First-principles data

| formula | symmetry | experiment | functional | remark | result |
|---|---|---|---|---|---|
| Ti3Mo2Si3 | P63/mcm | - | r2SCAN | - | volume 15.0 Å³/atom |
| Cd2PCl2 | P21/c | - | r2SCAN | - | formation energy -0.91 eV/atom |
| CaBaSi | Pnma, No. 62 | - | PBE | - | density 3.44 g/cm³; energy above competing phases -32 meV/atom; cohesive energy 3.22 eV/atom |
| 10^20.64 cm⁻³ Ta-doped WSe₂ from growth at 1000 °C and anion share 0.6 | - | - | VASP (PBEsol with hybrid band edges) | - | log10 of the holes per cm³ 20.64; acceptor level 0.158 eV; supersaturation -0.0712 eV |
| Co₃LiO₆ | C2/m, No. 12 | - | r²SCAN+U | - | volume 9.9 Å³/atom |
| tetragonal CsPb2Cl5 | I4/mcm | - | a fit to the RPA's screening (on r²SCAN's bands) | - | inverse range of the screening 1.22 Å⁻¹ |
| HgNa₂O₂ | I4/mmm, No. 139 | - | HSE06 | - | calculated least direct gap 2.99 eV |
| La₂O₂Te | I4/mmm, No. 139 | volume = 22.26 Å³/atom (diffraction) | r2SCAN | - | volume 22.4 Å³/atom |
| Ga₂AsP with a thickness of 0.7 µm and a doping concentration of 5 × 10¹⁵ cm⁻³ | - | - | diode avalanche simulation with ionisation coefficients from HSE06-matched PBE bands and PBE phonons | - | breakdown voltage 32.0 V |
| CaHfPd2 | P4/mmm | - | r2SCAN | - | density 8.85 g/cm³; energy above competing phases -11 meV/atom; cohesive energy 4.87 eV/atom; states at Fermi level 0.57 per eV per atom |
| PdTl₂Cl₃F | Amm2, No. 38 | - | HSE06 | - | calculated least direct gap 2.77 eV |
| PaTh₂SbO₅ | P4/nmm, No. 129 | - | r²SCAN+rVV10 | - | density 10.16 g/cm³; cohesive energy 7.59 eV/atom; states at Fermi level 0.25 per eV per atom |
| Zr₁₂P₁₃Se₁₁(0 0 1) | Pmm2, No. 25 | - | r²SCAN+rVV10 | - | surface energy 0.30 J/m2 |
| cation-initiated Ga₄PSb₃ on Ga₃InAs₄ under +2.5% strain | - | - | Our DFT code (PBE) | positive if it keeps its carrier in the second material | valence band offset -0.342 eV; conduction band offset 0.344 eV |
| Ba in 4 nm of Ga23In13N36 | - | - | drift-diffusion with HSE06 capture coefficients and radiative matrix elements, and fixed Auger coefficients | - | internal quantum efficiency at 1000 A/cm² 27.0 % |
| Nd₄O₄Se₃(1 0 1) | Amm2, No. 38 | - | r2SCAN | - | surface energy 0.77 J/m2 |